First-principles data

Within r2SCAN meta-GGA, tetragonal RhSc<sub>6</sub>N<sub>4</sub> (I4/mmm) is found to have an electrical resistivity of a square nanowire 8 nm wide at room temperature (r2SCAN) of 20.6 micro-ohm cm.

Within Boltzmann equation in r2SCAN, pre-perovskite PbTiO3 (I4/m) (temperature: 300) is found to have an average κ<sub>L</sub> at room temperature (BTE, r2SCAN) of 1.63 W/mK, a lattice thermal conductivity along the least conductive direction at room temperature (r2SCAN) of 1.05 W/mK, a κ<sub>ph</sub> anisotropy (most conductive over least conductive direction) at room temperature in r2SCAN of 2.6, a mode-averaged phonon linewidth normalized by frequency at room temperature with the r2SCAN meta-GGA of 5.3 % and a relative coherence contribution to the lattice thermal conductivity at room temperature (BTE, r2SCAN) of 30.84 %. Experiment gives PbTiO3 (P4mm) a thermal conductivity of 2 W/(m K) (single crystal).

A (10-10) slab of trigonal NiFe<sub>2</sub> (P-3m1) was studied in r2SCAN meta-GGA, where its workfunction equals 4.14 eV.

monoclinic PrRbSiSe<sub>4</sub> (P2<sub>1</sub>) was studied in r2SCAN+rVV10, where its crystallographic density D<sub>x</sub> equals 4.57 g/cc and its energy relative to the most stable decomposition products equals -44 meV/atom.

rhombohedral Sn<sub>5</sub>CuNi<sub>4</sub>Ti<sub>4</sub>Sc (R3m) (temperature: 300, mass of: Sn, mass: 72.6) was studied in Boltzmann equation in r2SCAN, with Sn's mass set to 72.6, where its share of κ<sub>lat</sub> due to interband phonon tunnelling at room temperature (r2SCAN, Boltzmann equation, mass substitution on one element) equals 2.54 %, its four-phonon contribution to the total scattering rate of heat-carrying phonons at room temperature with one element's mass modified (BTE, r2SCAN) equals 3.7 %, its phonon MFP at 50% κ<sub>L</sub> accumulation at room temperature from the r2SCAN BTE with the atomic mass of one element modified equals 53.1 nm, its lattice thermal conductivity along the a axis at room temperature from the Boltzmann transport equation in r2SCAN with the atomic mass of one element changed equals 12.91 W/mK, its κ<sub>l</sub>,b (300 K, BTE, r2SCAN, mass substitution on one element) equals 12.91 W/mK and its lattice thermal conductivity along the c axis at room temperature (BTE, r2SCAN, one element's mass modified) equals 10.76 W/mK.

Within r2SCAN meta-GGA, LuSc$_5$Au$_6$Sb$_8$ (I$\bar{4}$) is found to have a cell volume per atom of 22.6 Å^3/atom.

Within r2SCAN meta-GGA, the (010) surface of InAl3P4 (Pmn21) is found to have a surface energy σ of 0.82 J/m2.

Within r2SCAN meta-GGA, cubic SnRhZr (F-43m) is found to have a bulk modulus B<sub>0</sub> of 138 GPa.

Within r2SCAN meta-GGA, tetragonal Al<sub>2</sub>ZnNi<sub>4</sub>Ge (I4/mmm) is found to have a cell volume per atom of 11.8 Å^3/atom.

Within r2SCAN meta-GGA, hexagonal yttrium sulfofluoride (P6<sub>3</sub>/mmc) is found to have a cell volume per atom of 19.8 Å^3/atom. As measured, it has a volume of 19.88 Å³/atom (diffraction).

Within r2SCAN meta-GGA, orthorhombic Ta<sub>2</sub>HfC<sub>2</sub> (Immm) is found to have a net spin moment of 0.00 μB per atom.

monoclinic Ir<sub>2</sub>SnSrO<sub>6</sub> (C2/m) was studied in HSE06 hybrid DFT, where its net spin moment equals 0.00 μB per atom.

triclinic nickel(II) metavanadate (P-1) was studied in r2SCAN+U, where its crystallographic density D<sub>x</sub> equals 4.36 g/cc and its energy relative to the most stable decomposition products equals 0 meV/atom.

monoclinic zinc metasilicate pyroxene was studied in r2SCAN meta-GGA, where its largest principal value of the r2SCAN BTE lattice thermal conductivity tensor at room temperature equals 5.54 W/mK.

Cs2SnI6 (Fm-3m) was studied in r2SCAN meta-GGA, where its cell volume per atom equals 46.1 Å^3/atom. Measurements on Cs2SnI6 (Fm-3m) find a volume of 43.67 Å³/atom (293 K, diffraction).

Within r2SCAN+rVV10, tetragonal ordered In<sub>0.5</sub>Ga<sub>0.375</sub>Al<sub>0.125</sub> (I4/mmm) is found to have a crystallographic density D<sub>x</sub> of 6.68 g/cc, an energy relative to the most stable decomposition products of 132 meV/atom, an E<sub>coh</sub> of 2.79 eV atom⁻¹ and a density of states at the Fermi level of 0.41 per eV per atom.

rhombohedral Sn<sub>16</sub>Pt<sub>16</sub>S<sub>15</sub> (R3) (temperature: 300) was studied in Boltzmann equation in r2SCAN, where its isotropic average of the lattice thermal conductivity at room temperature at the r2SCAN level equals 5.23 W/mK, its smallest eigenvalue of the κ<sub>L</sub> tensor at room temperature (r2SCAN-BTE) equals 4.79 W/mK, its κ<sub>L</sub> anisotropy (max/min) at room temperature from the r²SCAN phonon BTE equals 1.28, its mode-averaged phonon linewidth normalized by frequency at room temperature with the r2SCAN meta-GGA equals 0.5 % and its relative coherence contribution to the lattice thermal conductivity at room temperature (BTE, r2SCAN) equals 2.85 %.

Within HSE06 hybrid DFT, monoclinic LaNa<sub>2</sub>SbS<sub>4</sub> (C2) is found to have a computed minimum direct energy gap of 2.01 eV.

Within r2SCAN+rVV10, rhombohedral InSbSi<sub>2</sub>Te<sub>6</sub> (R3) is found to have an elastic shear modulus of 14 GPa and an elastic modulus of 36 GPa.

monoclinic SbSiTe3 (C2/m, #12) was studied in HSE06+D3, where its computed energy band gap equals 0.66 eV. Experiment gives SbSiTe3 (R-3) a band gap of 0.6 eV (powder, optical absorption edge).

A (112) slab of tetragonal Zn<sub>2</sub>Pt<sub>4</sub>TaTi (P4/mmm) was studied in r2SCAN meta-GGA, where its workfunction equals 4.81 eV.

Within r2SCAN meta-GGA, orthorhombic Sc<sub>3</sub>ON<sub>2</sub> (Immm) is found to have an elastic shear modulus of 157 GPa and an elastic modulus of 376 GPa.

Within r2SCAN's bands fitted to HSE06's (with spin-orbit coupling), rhombohedral BiKTe<sub>2</sub> (R-3m) (temperature: 600, bands: hse06, carriers: holes, doping: 19) is found to have an E<sub>CBM</sub> − E<sub>VBM</sub> of the bands used (HSE06+SOC) of 0.80 eV.

Within HSE06 hybrid DFT, monoclinic AuCuSe<sub>3</sub>S (P2<sub>1</sub>/m) is found to have a computed energy band gap of 0.53 eV.